First-principles data

Crystal	Space group	System	measured	Functional	Remark	Result
SbInSe2Te	Cm, no. 8	-	-	LDA	doubtful	average DOS within approximately ±0.4 eV of the Fermi level 0.224 states/eV per atom
Ag5CuSn2	Pmm2, no. 25	Ge dopant on a Sn site (Ge_Sn) (site 1 of 2), 25% Ge	-	r²SCAN	doubtful	average DOS within approximately ±0.4 eV of the Fermi level 0.239 states/eV per atom
cubic lanthanum dihydride (111) surface	-	9.7 Å film	-	WC	-	workfunction 2.47 eV
tetragonal zirconium trialuminide (100) surface	-	10.0 Å film	-	BLYP	-	average DOS within approximately ±0.2 eV of the Fermi level 0.418 states/eV per atom
CdHg2SeTe2	P3m1, no. 156	neutral interstitial Hg (Hg_i), 24-atom cell, from the pure elements	-	r²SCAN	doubtful: it includes the strain energy of another functional's geometry	ΔEf 1.64 eV
CeAgSb2 (100) surface	P4/nmm, no. 129	6.5 Å film	bulk CeAgSb2 (P4/nmm): band gap 0 eV (a metal, no gap)	PBEsol	-	calculated E_gap 0.00 eV
Mg2SSe (11-20) surface	P3m1, no. 156	10.3 Å film	-	PBEsol	doubtful: it includes the strain energy of another functional's geometry	specific surface energy 0.59 J m-2
Li3Ga2AlO6 (100) surface	C2/m, no. 12	8.6 Å film	-	LDA	-	specific surface energy 1.91 J m-2
LaMg4Si3	P4/mmm	-	-	PBE+D3(BJ)	-	average DOS within approximately ±0.4 eV of the Fermi level 0.285 states/eV per atom
hcp lutecium (0001) surface	-	10.7 Å film	Lu (P63/mmc): work function 3.33 eV (polycrystal)	PBEsol	-	workfunction 3.45 eV
PdCu3As2	P-4m2, no. 115	-	-	LDA	-	V/N 14.0 Å³/atom
EuAg2Au3	P6/mmm, no. 191	-	-	MACE-MPA-0 (machine-learned potential)	-	polycrystalline shear modulus in the Voigt-Reuss-Hill approximation 27.36 GPa; E_VRH 73.50 GPa; elastic constant C11 110.7 GPa; elastic constant C12 56.57 GPa; elastic constant C13 58.23 GPa; elastic constant C33 141.0 GPa
2H-lead diiodide	-	2D form, 1 layer	-	r2SCAN+D3(BJ)	-	me* 0.28 m₀
PtTe (10-10) surface	P6_3/mmc, no. 194	7.3 Å film	-	r²SCAN	doubtful: it includes the strain energy of another functional's geometry	specific surface energy 0.31 J m-2
GdLi (110) surface	Pm-3m, no. 221	5.2 Å film	-	r2SCAN+D4	-	specific surface energy 0.73 J m-2
ε-Ag3Sn	Pmmn, no. 59	-	a = 4.78, b = 5.968, c = 5.184 Å (diffraction, on the paper's own axes), density 9.93 g/cm³ (Cu3Ti type (oP8))	PBE	-	unit-cell edge length a 4.889 Å; lattice parameter b 6.090 Å; c lattice constant 5.219 Å; density 9.454 g/cc; avg. NN distance rNN 2.980 Å; shortest interatomic distance 2.973 Å